How well do first-principles methods describe Mn3Al2Si3O12 garnet?

Formation energy: calculated: PBE -2.382 eV/atom; PBE+U -2.865 eV/atom; MS2 -2.553 eV/atom; LDA -2.644 eV/atom; r2SCAN -2.802 eV/atom; BLYP -2.496 eV/atom; PBEsol -2.437 eV/atom; PBE0 -2.727 eV/atom; BEEF-vdW -2.485 eV/atom; vdW-DF-cx -2.52 eV/atom; revTPSS -2.482 eV/atom; B3LYP -2.827 eV/atom; vdW-DF3-opt2 -2.584 eV/atom; HSE06 -2.712 eV/atom | lab: -5693.6 kJ/mol, or -2.9505 eV/atom (formation enthalpy, spessartine, 298 K); -5686.9 kJ/mol, or -2.947 eV/atom (formation enthalpy, spessartine, 298 K); -5695 kJ/mol, or -2.951 eV/atom (formation enthalpy, polycrystal)
C11: calculated: PBEsol 286 GPa; r²SCAN+D4 314 GPa; r²SCAN+rVV10 315 GPa; vdW-DF3-opt2 286 GPa; rVV10 277 GPa; PBE0 304 GPa; LDA 307 GPa; HSE06 303 GPa; rev-vdW-DF2 284 GPa; PBE 268 GPa; revPBE 254 GPa; vdW-DF2 260 GPa; LAK 308 GPa; r2SCAN 307 GPa | lab: 310 GPa (295 K, Brillouin scattering); 309.5 GPa (spessartite, garnet, single crystal, 298 K, 95 mol% spessartite)